## LaScO3 [P-6m2]
GGA-PBEsol results
G$_{VRH}$: 37.24 GPa
isotropic Young's modulus in the Voigt–Reuss–Hill (VRH) scheme: 101.0 GPa
C$_{11}$: 157.3 GPa
C$_{12}$: 104.1 GPa
C$_{13}$: 51.23 GPa

## KTaO3 [Pm-3m]
r2SCAN+rVV10 results
G$_{VRH}$: 136.6 GPa
isotropic Young's modulus in the Voigt–Reuss–Hill (VRH) scheme: 338.1 GPa
C$_{11}$: 473.3 GPa
C$_{12}$: 85.12 GPa
C$_{44}$: 107.7 GPa
measured: shear modulus 124 GPa, Young's modulus 316 GPa, C11 434.4 GPa (cubic perovskite, single crystal, Brillouin scattering), C12 102.7 GPa (cubic perovskite, single crystal, Brillouin scattering), C44 107.1 GPa

## wurtzite CdS [P63mc]
Stillinger-Weber (force field) results
G$_{VRH}$: 41.72 GPa
isotropic Young's modulus in the Voigt–Reuss–Hill (VRH) scheme: 101.9 GPa
C$_{11}$: 118.8 GPa
C$_{12}$: 34.38 GPa
C$_{13}$: 30.00 GPa
C$_{33}$: 123.2 GPa
measured: shear modulus 15 GPa (hexagonal, 293 K, polycrystal average from single-crystal data), Young's modulus 45 GPa, C11 90.7 GPa, C12 52.08 GPa (wurtzite, single crystal, 300 K, adiabatic), C13 46.3 GPa (wurtzite), C33 93.6 GPa (hexagonal, single crystal, constant electric field)

## Mg4Ni3AgSb4 [P-43m]
GGA-PBEsol results
G$_{VRH}$: 44.19 GPa
isotropic Young's modulus in the Voigt–Reuss–Hill (VRH) scheme: 113.1 GPa
maximum zone-centre phonon frequency ω$_{max}$ of the modelled cell: 268.2 cm^-1
energy of mixing ΔE$_{mix}$ (reference states: MgNiSb and MgAgSb, both in space group F$\bar{4}$3m): -2.432 meV atom⁻¹
ν$_{H}$: 0.280
polycrystalline longitudinal sound velocity: 4.795 km/s

## AgAl$_{3}$ [#139]
PET-OMAD-S (machine-learned potential) results
G$_{VRH}$: 26.19 GPa
isotropic Young's modulus in the Voigt–Reuss–Hill (VRH) scheme: 71.19 GPa
C$_{11}$: 121.2 GPa
C$_{12}$: 69.23 GPa
C$_{13}$: 59.30 GPa
C$_{33}$: 139.1 GPa

## defect chalcopyrite ZnAl$_{2}$Se$_{4}$
GGA-PBEsol results
G$_{VRH}$: 25.66 GPa
isotropic Young's modulus in the Voigt–Reuss–Hill (VRH) scheme: 64.14 GPa
C$_{11}$: 62.67 GPa
C$_{12}$: 30.16 GPa
C$_{13}$: 33.45 GPa

## antifluorite Na$_{2}$O
PET-OMAD-S (machine-learned potential) results
G$_{VRH}$: 29.85 GPa
isotropic Young's modulus in the Voigt–Reuss–Hill (VRH) scheme: 74.45 GPa
C$_{11}$: 105.7 GPa
C$_{12}$: 20.82 GPa
C$_{44}$: 23.51 GPa
maximum zone-centre phonon frequency ω$_{max}$ of the modelled cell: 343.3 cm^-1

## Mg$_{6}$Bi$_{3}$Sb [#8]
PET-OMAD-S (machine-learned potential) results
G$_{VRH}$: 15.94 GPa
isotropic Young's modulus in the Voigt–Reuss–Hill (VRH) scheme: 41.98 GPa
maximum zone-centre phonon frequency ω$_{max}$ of the modelled cell: 265.8 cm^-1
energy of mixing ΔE$_{mix}$ (reference states: Mg$_{3}$Sb$_{2}$ and Mg$_{3}$Bi$_{2}$, both in space group P$\bar{3}$m1): 2.209 meV atom⁻¹
ν$_{H}$: 0.317
polycrystalline longitudinal sound velocity: 3.292 km/s

## Ti2VCN2 [I4/mmm]
PET-OMat-S (machine-learned potential) results
G$_{VRH}$: 172.6 GPa
isotropic Young's modulus in the Voigt–Reuss–Hill (VRH) scheme: 426.4 GPa
C$_{11}$: 534.6 GPa
C$_{12}$: 191.4 GPa
C$_{13}$: 130.8 GPa
C$_{33}$: 455.2 GPa

## ZnCd$_{3}$Se$_{4}$ [#8]
Stillinger-Weber (force field) results
G$_{VRH}$: 31.60 GPa
isotropic Young's modulus in the Voigt–Reuss–Hill (VRH) scheme: 80.10 GPa
maximum zone-centre phonon frequency ω$_{max}$ of the modelled cell: 303.2 cm^-1
energy of mixing ΔE$_{mix}$ (reference states: CdSe and ZnSe, both in space group P63mc): 13.33 meV atom⁻¹
ν$_{H}$: 0.268
polycrystalline longitudinal sound velocity: 4.197 km/s

## 6H-SiC [P63mc]
PET-OMAD-S (machine-learned potential) results
G$_{VRH}$: 175.8 GPa
isotropic Young's modulus in the Voigt–Reuss–Hill (VRH) scheme: 413.6 GPa
total energy per atom referenced to the zinc-blende (B3) structure: 1.54 meV atom⁻¹
ν$_{H}$: 0.176
hardness (Vickers, empirical estimate): 26.55 GPa
polycrystalline longitudinal sound velocity: 11.79 km/s
measured: shear modulus 194 GPa (6H, ceramic, representative of fully dense polycrystal), Young's modulus 410 GPa (α (mainly 6H), ceramic, 99.3% dense, sintered with 3700 ppm B, minor graphite), Poisson's ratio 0.17 (6H), Knoop hardness 2480 kgf/mm² (6H), longitudinal speed of sound 13.26 km/s (6H, 300 K)

## ZrVC [#160]
SevenNet-l3i5 (machine-learned potential) results
G$_{VRH}$: 47.18 GPa
isotropic Young's modulus in the Voigt–Reuss–Hill (VRH) scheme: 128.2 GPa
C$_{11}$: 289.1 GPa
C$_{12}$: 139.9 GPa
C$_{13}$: 96.57 GPa
C$_{33}$: 177.7 GPa

## tetragonal SrWO$_{4}$
PET-OMAD-S (machine-learned potential) results
G$_{VRH}$: 30.36 GPa
isotropic Young's modulus in the Voigt–Reuss–Hill (VRH) scheme: 79.54 GPa
C$_{11}$: 116.8 GPa
C$_{12}$: 64.03 GPa
C$_{13}$: 42.93 GPa
C$_{33}$: 101.0 GPa

## pyrite FeS$_{2}$
GGA-PBEsol results
G$_{VRH}$: 151.8 GPa
isotropic Young's modulus in the Voigt–Reuss–Hill (VRH) scheme: 356.6 GPa
C$_{11}$: 455.5 GPa
C$_{12}$: 46.15 GPa
C$_{44}$: 124.1 GPa
measured: shear modulus 132.5 GPa (pyrite), Young's modulus 286.8 GPa (pyrite, 298 K, average value), C11 367 GPa (pyrite, single crystal, 298 K), C12 32 GPa (single crystal, x-ray thermal diffuse scattering), C44 109.4 GPa (pyrite, single crystal, 298 K)

## SnPb$_{3}$Te$_{4}$ [#221]
PET-OMAD-S (machine-learned potential) results
G$_{VRH}$: 20.96 GPa
isotropic Young's modulus in the Voigt–Reuss–Hill (VRH) scheme: 54.24 GPa
maximum zone-centre phonon frequency ω$_{max}$ of the modelled cell: 78.87 cm^-1
energy of mixing ΔE$_{mix}$ (reference states: PbTe and SnTe, both in space group Fm$\bar{3}$m): 3.310 meV atom⁻¹
ν$_{H}$: 0.294
polycrystalline longitudinal sound velocity: 3.017 km/s

## ScInN$_{2}$ [#166], +2.4% biaxial strain in the (10-10) plane
GGA-PBEsol results
G$_{VRH}$: 94.66 GPa
isotropic Young's modulus in the Voigt–Reuss–Hill (VRH) scheme: 238.7 GPa
strain-induced change in total energy: 15.73 meV atom⁻¹
mean biaxial stress (tension positive): 8.475 GPa
ν$_{H}$: 0.261

## TaVN$_{2}$ [#187]
PET-OMat-S (machine-learned potential) results
G$_{VRH}$: 224.1 GPa
isotropic Young's modulus in the Voigt–Reuss–Hill (VRH) scheme: 545.3 GPa
C$_{11}$: 616.6 GPa
C$_{12}$: 160.7 GPa
C$_{13}$: 139.8 GPa
C$_{33}$: 788.0 GPa

## CoPtNiAl3 [P4mm]
PET-OMat-S (machine-learned potential) results
G$_{VRH}$: 64.25 GPa
isotropic Young's modulus in the Voigt–Reuss–Hill (VRH) scheme: 171.4 GPa
C$_{11}$: 235.2 GPa
C$_{12}$: 121.7 GPa
C$_{13}$: 157.2 GPa
C$_{33}$: 200.6 GPa

## hexagonal ZnS, +1% biaxial strain in the (0001) plane
GGA-PBEsol results
G$_{VRH}$: 33.74 GPa
isotropic Young's modulus in the Voigt–Reuss–Hill (VRH) scheme: 87.97 GPa
C$_{11}$: 121.5 GPa
C$_{12}$: 55.46 GPa
C$_{13}$: 43.74 GPa
measured: unstrained ZnS (P63mc): shear modulus 33.3 GPa (single crystal), Young's modulus 87.3 GPa (single crystal), C11 122 GPa (single crystal, ultrasonic), C12 59 GPa (single crystal, ultrasonic), C13 50.9 GPa

## LaPb$_{3}$Te$_{4}$ [#221]
GGA-PBEsol results
G$_{VRH}$: 10.82 GPa
isotropic Young's modulus in the Voigt–Reuss–Hill (VRH) scheme: 30.10 GPa
maximum zone-centre phonon frequency ω$_{max}$ of the modelled cell: 123.3 cm^-1
ν$_{H}$: 0.391

## PbSnS$_{2}$ [#166]
GGA-PBEsol results
G$_{VRH}$: 33.62 GPa
isotropic Young's modulus in the Voigt–Reuss–Hill (VRH) scheme: 85.01 GPa
C$_{11}$: 102.5 GPa
C$_{12}$: 30.43 GPa
C$_{13}$: 47.02 GPa
C$_{33}$: 87.35 GPa

## NaGe$_{3}$ [#221]
PBE+D3(BJ) results
G$_{VRH}$: 19.13 GPa
isotropic Young's modulus in the Voigt–Reuss–Hill (VRH) scheme: 51.48 GPa
C$_{11}$: 77.00 GPa
C$_{12}$: 44.72 GPa
C$_{44}$: 21.43 GPa
ν$_{H}$: 0.345

## MgCdTe$_{2}$ [#156]
GGA-PBEsol results
G$_{VRH}$: 12.24 GPa
isotropic Young's modulus in the Voigt–Reuss–Hill (VRH) scheme: 33.22 GPa
C$_{11}$: 56.52 GPa
C$_{12}$: 32.90 GPa
C$_{13}$: 26.75 GPa

## CdHgZnTe$_{3}$ [#156]
GGA-PBEsol results
G$_{VRH}$: 16.18 GPa
isotropic Young's modulus in the Voigt–Reuss–Hill (VRH) scheme: 43.20 GPa
C$_{11}$: 67.75 GPa
C$_{12}$: 31.98 GPa
C$_{13}$: 29.28 GPa
C$_{33}$: 77.13 GPa

## SiSn [#187]
GGA-PBEsol results
G$_{VRH}$: 37.27 GPa
isotropic Young's modulus in the Voigt–Reuss–Hill (VRH) scheme: 93.15 GPa
C$_{11}$: 120.1 GPa
C$_{12}$: 38.12 GPa
C$_{13}$: 25.48 GPa
C$_{33}$: 139.5 GPa

## Y$_{3}$MgTl$_{2}$ [#164]
PET-OMAD-S (machine-learned potential) results
G$_{VRH}$: 25.88 GPa
isotropic Young's modulus in the Voigt–Reuss–Hill (VRH) scheme: 67.18 GPa
maximum zone-centre phonon frequency ω$_{max}$ of the modelled cell: 234.1 cm^-1
energy of mixing ΔE$_{mix}$ (reference states: YTl and YMg, both in space group Pm$\bar{3}$m): -60.91 meV atom⁻¹
ν$_{H}$: 0.298
polycrystalline longitudinal sound velocity: 3.472 km/s

## LaBr3 [P63/m], on the lattice of LaCl3
GGA-PBEsol results
G$_{VRH}$: 23.91 GPa
isotropic Young's modulus in the Voigt–Reuss–Hill (VRH) scheme: 63.99 GPa
C$_{11}$: 82.20 GPa
C$_{12}$: 44.00 GPa
C$_{13}$: 66.93 GPa

## beta-HgS [#216]
GGA-PBEsol results
G$_{VRH}$: 15.85 GPa
isotropic Young's modulus in the Voigt–Reuss–Hill (VRH) scheme: 43.72 GPa
C$_{11}$: 71.35 GPa
C$_{12}$: 54.68 GPa
C$_{44}$: 24.34 GPa
maximum zone-centre phonon frequency ω$_{max}$ of the modelled cell: 271.1 cm^-1
measured: C11 81.3 GPa (β, 300 K), C12 62.2 GPa (β, 300 K), C44 26.4 GPa (cubic)

## B2 NiAl [#221]
PET-OMAD-S (machine-learned potential) results
G$_{VRH}$: 61.54 GPa
isotropic Young's modulus in the Voigt–Reuss–Hill (VRH) scheme: 163.1 GPa
ν$_{H}$: 0.325
polycrystalline longitudinal sound velocity: 6.262 km/s
transverse acoustic velocity v$_{T}$ in polycrystalline form: 3.186 km/s
θ$_{D}$ from elastic constants: 467.8 K
measured: shear modulus 70 GPa (single crystal, aggregate average of measured single-crystal constants), Young's modulus 188 GPa (B2, polycrystal, 298 K, stoichiometric), Poisson's ratio 0.31 (single crystal, aggregate average of measured single-crystal constants)

## ScCu$_{2}$Ga [#225], on the lattice of ScNi2Ga
PET-OMAD-S (machine-learned potential) results
G$_{VRH}$: 49.30 GPa
isotropic Young's modulus in the Voigt–Reuss–Hill (VRH) scheme: 133.0 GPa
C$_{11}$: 177.4 GPa
C$_{12}$: 131.1 GPa
C$_{44}$: 81.21 GPa
ν$_{H}$: 0.349

## BeO [P42/mnm], +1.5% shear strain between [100] and [001]
GGA-PBEsol results
G$_{VRH}$: 128.0 GPa
isotropic Young's modulus in the Voigt–Reuss–Hill (VRH) scheme: 318.2 GPa
strain-induced change in total energy: 0.649 meV atom⁻¹
shear stress σ$_{s}$: 1.935 GPa
ν$_{H}$: 0.243
measured: unstrained BeO (P63mc): Poisson's ratio 0.26 (ceramic, 99.5% BeO); unstrained BeO (bromellite, P63mc): shear modulus 161.8 GPa (ultrasonic); unstrained BeO (phase not stated): Young's modulus 345 GPa (substrate ceramic with traces of glass)

## Be3ZnSe4 [P-43m]
LDA results
G$_{VRH}$: 47.20 GPa
isotropic Young's modulus in the Voigt–Reuss–Hill (VRH) scheme: 118.5 GPa
maximum zone-centre phonon frequency ω$_{max}$ of the modelled cell: 565.3 cm^-1
energy of mixing ΔE$_{mix}$ (reference states: ZnSe and BeSe, both in space group F$\bar{4}$3m): 22.23 meV atom⁻¹
ν$_{H}$: 0.255
polycrystalline longitudinal sound velocity: 5.487 km/s